According to DFT (r2SCAN), the N interstitial (N_{i}) in Ni3Si2 in Cmcm, #63 (remark: with the framework broken) has a N binding energy (one added atom) of -1.26 eV.
According to r²SCAN+rVV10, TaUC2 in R-3m, #166 has a crystallographic density Dx of 14.33 g/cm3, a ΔE vs. competing phases of -79 meV/atom, an E_coh of 8.06 eV/atom and a DOS at the Fermi level of 0.67 per eV per atom.
At the r²SCAN+rVV10 level, Ag2SnTeS2 in Imm2 shows a mean atomic volume of 26.7 Å3/atom.
At the DFT (r2SCAN) level, monoclinic Li2CO3 shows a mean atomic volume of 9.6 Å3/atom. In experiments on Li2CO3 (C2/c), the volume is 9.74 Å³/atom (diffraction).
At the r²SCAN+rVV10 level, SnCsSe3 in P-1, #2 shows a crystallographic density Dx of 4.78 g/cm3, a ΔE vs. competing phases of -15 meV/atom and an E_coh of 3.27 eV/atom. Experimentally, it has a density of 4.762 g/cm³ (triclinic, single crystal, X-ray density).
At the r²SCAN+rVV10 level, Sc2CS in P63/mmc, #194 shows a heat of formation of -1.58 eV/atom.
At the DFT (r2SCAN) level, Ti3Ba4O10 in Fmm2, #42 shows a crystallographic density Dx of 5.95 g/cm3, a ΔE vs. competing phases of 3 meV/atom and an E_coh of 6.33 eV/atom.
At the r²SCAN+U level, a (100)-oriented SrNi2As2O8 surface in I41cd, #110 (remark: may be polar) shows an E_surf of 1.22 J m⁻².
At the DFT (r2SCAN) level, GaCuPd4 in Cmmm, #65 shows a bulk modulus of 175 GPa.
According to DFT (r2SCAN), BiFe in P63/mmc, #194 has a crystallographic density Dx of 10.29 g/cm3, a ΔE vs. competing phases of 368 meV/atom, an E_coh of 3.10 eV/atom and a DOS at the Fermi level of 0.45 per eV per atom.
According to r²SCAN+rVV10, Ba3SiS5 in Pnma has a crystallographic density Dx of 4.12 g/cm3, a ΔE vs. competing phases of -18 meV/atom and an E_coh of 5.04 eV/atom. Measurements on it find a density of 4.04 g/cm³ (X-ray diffraction).
According to DFT (r2SCAN), a (010)-oriented Nb4O5 surface in Cmmm, #65 (remark: on (010), C next to Nb, H to O) has a dissociative chemisorption energy of CH4 with fragments on neighbouring sites at the r²SCAN level of 1.35 eV.